Calculated properties

When rhombohedral barium metatitanate (uniaxial strain ε = -1.5% along [0001]) is calculated with DFT (PBEsol), the volume per atom is 13 Å³ per atom. When unstrained BaTiO3 (R3m) is measured, the volume is 12.85 Å³/atom (diffraction).
We ran r2SCAN meta-GGA on B3 zinc monoxide (at 3 GPa) and found that its volume per atom is 12 Å³ per atom. In the lab, ZnO (P63mc) at ambient pressure shows a volume of 11.80 Å³/atom (diffraction).
We ran DFT (PBEsol) on NiAs-type ScTe (P63/mmc) (+2.4% uniaxial strain along [0001]) and found that its volume per atom is 25 Å³ per atom.
We ran GFN1-xTB (tight binding) on silver monochloride (AgCl) (#186) and found that its volume per atom is 28 Å³ per atom. As measured, AgCl (Fm-3m) has a volume of 21.33 Å³/atom (diffraction).